Simulation summary

cubic SrTiO3 (Pm-3m), -4.5% biaxial strain in the (111) plane
functional: GLLB-SC
electron effective mass: 0.67 m₀
experiment: SrTiO3 (Pm-3m): electron mass 1.8 mₑ (roughly, a density-of-states mass, at light doping, below 9 K, from the electronic specific heat, on Nb-doped single crystals)

TaWO4 (I-4m2)
functional: rev-vdW-DF2
enthalpy of formation: -2.37 eV atom⁻¹

NbSiO4 (P2, No. 3)
functional: r2SCAN meta-GGA
enthalpy of formation: -2.68 eV atom⁻¹

NaCl-type caesium fluoride, (001) plane strained biaxially by +1.5%
functional: DFT (PBEsol)
remark: without LO-TO splitting
highest-frequency Γ mode without LO–TO splitting: 130 cm^-1
experiment: CsF (Fm-3m): highest zone-centre phonon 127 cm⁻¹ (film, far-infrared transmission)

ZrCrNbN3 (Imm2, No. 44)
functional: DFT (PBE)
calculated VBM–CBM gap: 0.00 eV

copper metastannate (C2/m, No. 12)
functional: rSCAN
D(E) averaged from about 0.2 eV below to about 0.2 eV above EF: 0.303 states/eV per atom
spin polarisation of the electronic states near the Fermi level: -99.96 %
largest local magnetic moment (spin contribution): 0.626 Bohr magnetons

WMoN2 (Pmm2), -2% biaxial strain in the (100) plane
functional: DFT (PBEsol)
D(E) averaged from about 0.2 eV below to about 0.2 eV above EF: 0.493 states/eV per atom
ΔE vs. the undeformed cell: 20.18 meV atom⁻¹
direction-averaged in-plane stress σip (positive for tension): -16.67 GPa

tetragonal tin(II) oxide
functional: rev-vdW-DF2
D_calc: 6.244 g/cm³
average nearest-neighbor distance ⟨dNN⟩: 2.246 angstrom
length of lattice vector a: 3.846 angstrom
lattice parameter c: 4.845 angstrom
shortest Sn nearest-neighbor distance: 2.246 angstrom
experiment: density 6.3 g/cm³, a = 3.796 Å (litharge type (B10))

ordered Si0.5Sn0.5 (P63mc, No. 186)
functional: rev-vdW-DF2
remark: without LO-TO splitting
highest-frequency Γ mode without LO–TO splitting: 335 cm^-1

Cu2MnTiS4 (I-42m)
functional: DFT (PBE)
remark: not the ground state
net magnetization: 0.62 μ_B/atom

HfFe2 (Fd-3m, No. 227)
functional: DFT (PBEsol)
enthalpy of formation: -0.37 eV atom⁻¹

TaNb2AsO10 (Pm, No. 6), using the TaNb2VO10 cell parameters
functional: MS2
electron effective mass: 1.15 m₀